Calculated properties

zinc-blende InP in F-43m, at 2 GPa; PBEsol on HSE06 bands with spin–orbit coupling; isotropically averaged electron mobility μe at 300 K 3402 cm2/V·s; one-third of the trace of the hole mobility tensor at 300 K 184.7 cm2/V·s; vs experimental value: InP (F-43m) at ambient pressure: hole mobility = 200 cm²/(V s) (300 K, handbook's upper value for pure samples); InP (cubic, -43m, F-43m): electron mobility = 4600 cm²/(V s) (300 K, undoped)
zinc-blende CdTe in F-43m, -1% biaxial strain in the (110) plane; PBEsol on HSE06 bands with spin–orbit coupling; isotropically averaged electron mobility μe at 300 K 1309 cm2/V·s; average electron mobility in the strained plane at 300 K 1304 cm2/V·s; out-of-plane electron mobility at 300 K under in-plane strain 1318 cm2/V·s; one-third of the trace of the hole mobility tensor at 300 K 129.7 cm2/V·s; hole mobility at 300 K averaged over directions in the strained plane 152.8 cm2/V·s; hole mobility μh normal to the plane of strain at 300 K 83.41 cm2/V·s; vs experimental value: unstrained CdTe (F-43m): electron mobility = 1000 cm²/(V s) (298 K), hole mobility = 100 cm²/(V s) (maximum value)